According to PBEsol+DMFT, Fe₅NiPt₆ (space group Immm) (remark: not the ground state) has a calculated Eg of 0.00 eV.

According to PBEsol, ordered In₀.₄Ga₀.₆P (space group Imm2) (+1.6% biaxial strain in the (100) plane, other dimensions held) has an effective mass of electrons of 0.07 m0.

At the rigid-ion Morse (force field) level, O₂SrZn (space group R3̄m) (remark: doubtful: it relaxed to a cell whose proportions differ from the given one's by over 8%) shows a lowest ω_opt(Γ) (< 0 if imaginary) of -81.84 cm-1.

At the WC level, B₂Ba₂O₆Zn (space group R3̄m) shows a mean atomic volume of 12.3 Å3/atom. In the lab, B2Ba2O6Zn (Pca21) shows a volume of 15.12 Å³/atom (diffraction).